Computed values

| crystal | space group | system | method | remark | result | observed |
|---|---|---|---|---|---|---|
| Nb₂Se₃ (010) surface | No. 11 | thickness t = 3.4 Å | GGA-PBE | - | surface energy 0.60 J/m2 | - |
| Tl2ClI | Amm2 | - | rev-vdW-DF2 | - | volume 35.5 Å³/atom | - |
| Ta₂O₅ | No. 65 | nitrogen-for-oxygen substitution (site 3 of 3), biaxial ε∥ = +0.8% on (001), 5% N | B3LYP+D3(BJ)-ATM | - | calculated gap between filled and empty levels 2.998 eV; net spin moment of the cell 1 μB; largest spin moment on one atom 0.585 μB | - |
| Fe₂AsI | No. 187 | - | MACE-MPA-0 (machine-learned potential) | - | bulk modulus 48 GPa | - |
| BiSeI | Pnma | (010) surface, 8.4 Å film | r²SCAN | - | ionization energy 6.00 eV | BiSeI (Pnma): ionisation energy 6.3 eV (approximate, BiOI contamination on sample surface) |
| FeCo2Ni3Pd2 | Pm | - | vdW-DF-cx | doubtful: it includes the strain energy of another functional's geometry | energy of mixing from FeCo2Ni5 and FeCo2Pd5 in the Pm structure 64.98 meV/atom | - |
| Bi4SSe5 | - | Pb substituting for Bi (site 2 of 4) in a sheet, 1 in 8 | GGA-PBEsol | doubtful: the moment doesn't fit the electron count, so bands are partly filled on this k-mesh | net spin moment of the cell 0.777 μB; largest spin moment on one atom 0.098 μB | - |
| WMoS₂Se₂ | No. 8 | 2D sheet, N = 3 layers | HSE06@PBE | doubtful | electron affinity 3.54 eV | - |
| NaBiSSe (11-20) surface | No. 160 | thickness t = 8.2 Å | HSE06@PBE | - | ionization energy 5.21 eV | - |
| Cu₂GaAlO₄ | No. 12 | cadmium-for-aluminum substitution, +2.4% (10-10) epitaxial strain, dopant fraction 1/4 | HSE06+D3(BJ)-ATM | - | calculated widest gap near the Fermi level 1.691 eV; calculated gap between filled and empty levels 0.000 eV; net spin moment of the cell 1 μB; largest spin moment on one atom 0.188 μB | undoped CuAl0.5Ga0.5O2 (alloy, R-3m): band gap 2.84 eV (optical absorption) |
| TaVRu2 | P4/mmm | (110) surface, 8.3 Å film | GGA-PBEsol | - | density of states within about 0.2 eV of the Fermi level 1.097 states/eV per atom | - |
| AuAg (11-20) surface | No. 166 | thickness t = 4.4 Å | GGA-PBE | - | density of states within about 0.2 eV of the Fermi level 0.272 states/eV per atom | - |